C6N12O16 (P21/c): theory against experiment

### Volume
| source | value | notes |
|---|---|---|
| measured | 12.14 Å³/atom | 298 K, diffraction |
| PET-OMAD-S+D3(BJ) (machine-learned potential) | 12.18 Å³/atom | calculated |
| HSE06+D3 | 12.02 Å³/atom | calculated |
| rVV10 | 11.63 Å³/atom | calculated |
| r2SCAN+D3(BJ)-ATM | 11.78 Å³/atom | calculated |
| r2SCAN+D3(BJ) | 11.69 Å³/atom | calculated |